WP [I41md] / BLYP (remark: without LO-TO splitting) / highest-frequency Γ mode without LO–TO splitting 423 cm-1
hexagonal WC [P-6m2] / DFT (PBEsol) / volume 10.3 Å^3/atom; vs experiment: volume = 10.32 Å³/atom (diffraction)
LiN₃ [No. 166] / DFT (PBEsol) (remark: doubtful: the cell is unstable against strain in DFT) / c11 58.38 GPa / c12 19.07 GPa / c13 17.54 GPa / c33 166.1 GPa / c44 -15.34 GPa
TiSiC₂ [No. 156] / MACE-MPA-0 (machine-learned potential) / B0 155 GPa
zircon-type LuVO₄ / DFT (PBEsol) / B0 147 GPa; vs experiment: bulk modulus = 147 GPa (powder, high-pressure X-ray diffraction in methanol-ethanol)
Ga₃P₂Sb [No. 119] / DFT (PBEsol) / volume 22.7 Å^3/atom
B2 CoAl / DFT (LDA) / volume 10.9 Å^3/atom
NaAlSi [P4/nmm] / DFT (r2SCAN) / volume 20.6 Å^3/atom; vs experiment: volume = 21.03 Å³/atom (diffraction)
TiSi₂C₃ [No. 156], -0.75% biaxial strain parallel to (0001) / DFT (PBEsol) / strain perpendicular to the (0001) plane 0.330 %
rock salt BaSe [No. 225], -0.5% axial strain in the [110] direction / TASK / calculated direct gap Eg,dir 3.528 eV; vs experiment: unstrained BaSe (NaCl structure, Fm-3m): smallest direct gap = 3.66 eV (2 K, at X)
NaNbS₂ [No. 194] / DFT (PBEsol) / theoretical density 4.275 g/cc / ⟨dNN⟩ 2.562 angstrom / unit cell dimension a 3.375 angstrom / lattice parameter c 14.18 angstrom / avg. NN distance at the S site (6 neighbors) 2.640 angstrom; vs experiment: a = 3.336, c = 14.52 Å
LiAg₇ [No. 225] / DFT (PBEsol) / bulk resistivity at room temperature 2.7 uOhm cm
NiRu [No. 123] / PET-OMAD-S (machine-learned potential) / volume 11.9 Å^3/atom
ZnO [No. 216], +1.5% biaxial strain parallel to (001) / DFT (PBEsol) / polycrystalline longitudinal elastic wave velocity vl 5.846 km s⁻¹ / shear sound speed (polycrystalline) 2.626 km s⁻¹ / Debye characteristic temperature from elastic data 386.8 K; vs experiment: unstrained ZnO (P63mc): transverse speed of sound = 2945 m/s (single crystal, thickness shear mode), Debye temperature = 416 K; unstrained ZnO (zincite, P63mc): longitudinal speed of sound = 6.4 km/s
ordered Mg₀.₅Zn₀.₅O [No. 115] / PBE+rVV10L / hole effective mass mh* harmonically averaged over directions 0.793 m_0
sphalerite (ZnS), +1.5% biaxial strain parallel to (001) / optB88-vdW / volume 20.3 Å^3/atom; vs experiment: unstrained ZnS (F-43m): volume = 19.09 Å³/atom (diffraction)